Computed values

Ta₃Mo₅ (P4mm)
functional: PET-MAD-S 1.6 (machine-learned potential)
formation enthalpy: -0.1 eV atom⁻¹

Ba₃LaO₄ (C2/m), -4.5% (001) biaxial strain
functional: SevenNet-0 (machine-learned potential)
lowest zone-center optical phonon frequency (negative if imaginary): 44.76 cm-1

rock-salt PbSe, +1.2% (110) biaxial strain
functional: GGA-PBEsol
remark: without LO-TO splitting
highest phonon wavenumber at q = 0 (without LO–TO splitting): 54 cm-1
experiment: unstrained PbSe (Fm-3m): zone-centre TO phonon = 44 cm⁻¹ (300 K)

CaLaTi4Ir6 (I4/mmm)
functional: PET-MAD-S 1.6 (machine-learned potential)
atomic volume: 17 Å^3/atom

NbSiP (P4/nmm), +1.5% shear, axes [001] and [110]
functional: TPSS
computed band gap: 0.0 eV

ordered In₀.₅Al₀.₅N (R3̄m), at a pressure of 10 GPa
functional: LDA
computed lowest direct band-gap energy E_dir: 2.434 eV
experiment: In0.5Al0.5N (alloy, wurtzite, P63mc): optical gap = 2.56 eV (film, sputtered on sapphire, degenerate n-type 10^20-10^21 cm-3, Burstein-Moss shifted)

CoPd₇ (Fm3̄m)
functional: PET-OMat-S (machine-learned potential)
formation enthalpy: 0.0 eV atom⁻¹

SrAl2C2 (P-3m1)
functional: r²SCAN
atomic volume: 14 Å^3/atom

Nb₂MoRu (Fm3̄m)
functional: r²SCAN
mean density of states in a window of roughly ±0.2 eV centred on EF: 0.459 states/eV per atom
⟨vF⟩: 3.978 10⁵ m/s
Hill-averaged shear modulus GH: 110.5 GPa
Hill-averaged Young's modulus: 287.6 GPa
elastic constant C11: 459.8 GPa
elastic constant C12: 132.6 GPa

ZrPdSn (F-43m)
functional: r²SCAN
remark: doubtful: two programs disagree under PBEsol
atomic volume: 21 Å^3/atom
experiment: volume = 21.05 Å³/atom (diffraction)

wurtzite InP (P63mc), +1.5% shear strain between [11-20] and [0001]
functional: DD-PBE0
computed band gap: 1.2 eV
experiment: InP (P63mc): band gap = 1.42 eV (nanostructure, 300 K, photoluminescence)

Nb₂C (P3̄m1), -3.6% [0001] uniaxial strain, lateral dimensions fixed
functional: r²SCAN
remark: without LO-TO splitting
highest phonon wavenumber at q = 0 (without LO–TO splitting): 636 cm-1